Task: estimate the r2SCAN result for Mo$_{2}$Ti$_{2}$CN$_{3}$ (Imm2).
Answer: average volume per atom 10.0 Å^3/atom

Q: What does PBE give for In$_{2}$ScLuN$_{4}$ (Cm)?
A: The average volume per atom is 12.9 Å^3/atom.

Q: What does LDA give for Zn3SSe2 (P3m1)?
A: The average volume per atom is 20.8 Å^3/atom.

Q: What does PBEsol give for B2 RuAl (Pm$\bar{3}$m)?
A: The average volume per atom is 13.2 Å^3/atom.
Measurements on it find a volume of 13.39 Å³/atom (diffraction).